DFT-PBEsol run on beryllium sulphate [I-4, #82], +1.2% (001) biaxial strain finished: electron effective mass m* = 0.62 m_e
DFT (LDA) run on CuAu-ordered Ga0.5Al0.5N [P-4m2, #115], +1.6% (001) biaxial strain finished: electron effective mass m* = 0.28 m_e
r2SCAN+rVV10 run on AlCTi3 [Pm-3m, #221], -2.25% (001) biaxial strain finished: average volume per atom = 14 Å^3/atom
DFT-PBE run on gray tin (tin) (remark: without LO-TO splitting) finished: maximum zone-center phonon frequency (no LO-TO splitting) = 174 cm-1; vs measured: Sn (diamond cubic (alpha-Sn), Fd-3m): highest zone-centre phonon = 198 cm⁻¹ (film, 300 K, Raman spectroscopy)